Calculations on Au substituting for Mn in F6Mn2Sr (C2/m) (1 in 8) with r2SCAN (remark: not the ground state) yield a lattice parameter a of 11.36 Å, a lattice constant b of 4.017 Å, a c lattice constant of 7.509 Å, a mean distance between the dopant and its 6 nearest neighbours of 2.577 Å and a relative change in volume per atom of 1.180 %.
With r2SCAN, we obtain for Si substituting for Ga (site 1 of 2) in Cu3Ga4InO8 (Pmm2) (1 in 8) a lattice parameter a of 2.931 Å, a lattice constant b of 12.16 Å, a c lattice constant of 5.052 Å, a mean distance between the dopant and its 6 nearest neighbours of 1.823 Å and a relative change in volume per atom of -0.936 %.
Calculations on Ni substituting for Cu (site 1 of 2) in enargite AsCu3S4 (1 in 12) with r2SCAN yield a lattice parameter a of 7.370 Å, a lattice constant b of 6.379 Å, a c lattice constant of 6.127 Å, a mean distance between the dopant and its 4 nearest neighbours of 2.185 Å and a relative change in volume per atom of -0.497 %.
Calculations on In3N6Sc2Y (Pmmm) with r2SCAN yield a lattice parameter a of 3.273 Å, a lattice constant b of 4.689 Å and a c lattice constant of 9.842 Å.
With rVV10, we obtain for As substituting for P in H3Sn2PCO3Cl2 (P-1) (1 in 4) a lattice parameter a of 4.762 Å, a lattice constant b of 6.057 Å, a c lattice constant of 13.76 Å, a mean distance between the dopant and its 3 nearest neighbours of 1.732 Å and a relative change in volume per atom of 1.107 %.
With HSE06, we obtain for zinc silicate (I-42d) a lattice parameter a of 7.039 Å, a c lattice constant of 6.474 Å, a calculated density of 4.614 g/cc, an average distance from each atom to its closest neighbor of 1.732 Å and an average bond length from Si to its 4 closest atoms of 1.636 Å. As measured, Zn2SiO4 (I-42d) has a = 7.007, c = 6.464 Å (diffraction structure refinement). As measured, Zn2SiO4 (willemite, R-3) has a density of 4 g/cm³.
Calculations on Os substituting for Ru in half-Heusler RuSbV (1 in 8) with r2SCAN yield a lattice parameter a of 6.012 Å, a mean distance between the dopant and its 8 nearest neighbours of 2.609 Å and a relative change in volume per atom of 0.237 %.
Calculations on Te substituting for P (site 1 of 3) in As2Ga6NP3 (P1) (1 in 6) with r2SCAN yield a lattice parameter a of 3.879 Å, a lattice constant b of 6.640 Å, a c lattice constant of 10.18 Å, a mean distance between the dopant and its 4 nearest neighbours of 2.661 Å and a relative change in volume per atom of 4.112 %.